At the AM05 level, antifluorite Mg2Sn (space group Fm-3m) shows a cell volume per atom of 25.9 Å3/atom. In experiments on it, the volume is 25.73 Å³/atom (diffraction).
According to DFT (PBEsol), ordered Mg0.2Zn0.8O (space group I-4) (-2% (001) biaxial strain) has a harmonic average of the effective mass of holes over crystal directions of 0.563 mₑ, a strain energy per atom of 3.222 meV per atom and an average of the two in-plane principal stresses (tension taken as positive) of -2.139 GPa.
According to DFT (PBE), ordered Sc0.5In0.25Al0.25N (space group Pmmm) has a unit-cell edge length a of 3.129 Å, a b lattice parameter of 4.511 Å, a c of 6.335 Å, a crystal density of 5.342 g/cm3, a mean nearest-neighbour distance of 2.171 Å and a distance from nitrogen to the closest atom in its first coordination shell of 2.095 Å.
At the DFT (PBEsol) level, Fe7CoPdNi5 (space group P4mm) (remark: doubtful) shows a formation energy from the elements of -0.02 eV per atom.
According to PET-OMat-S (machine-learned potential), Cs2LiBiCl6 (space group P4/mmm) has a c44 of 5.58 GPa.
At the DFT (PBEsol) level, RuIr (space group P-6m2) (-1% (10-10) biaxial strain) shows an electronic density of states near the Fermi level (within about 0.2 eV) of 0.832 states/eV per atom, a Fermi velocity averaged over the Fermi surface of 5.746 10⁵ m/s, a strain energy per atom of 6.955 meV per atom and an average of the two in-plane principal stresses (tension taken as positive) of -8.166 GPa.
At the WC level, PtNiGeSi (space group Pm) (at 10 GPa) shows a cell volume per atom of 13.5 Å3/atom.
At the DFT (PBE) level, Ni3CuBi2 (space group P-6m2) shows a formation energy from the elements of 0.29 eV per atom.
At the DFT (PBEsol) level, TiVO4 (space group P-421m) shows a cell volume per atom of 10.1 Å3/atom.
According to r2SCAN meta-GGA, tantalum (space group Fm-3m) has an electronic density of states near the Fermi level (within about 0.2 eV) of 1.107 states/eV per atom and a Fermi velocity averaged over the Fermi surface of 5.850 10⁵ m/s.
According to PBEsol0, yttrium oxychloride (space group Cmme) (lattice parameters set to NdOCl values) has a calculated E_gap of 7.28 eV.
At the r2SCAN meta-GGA level, ordered Sn0.375Ge0.625 (space group P-43m) shows a calculated E_gap of 0.00 eV.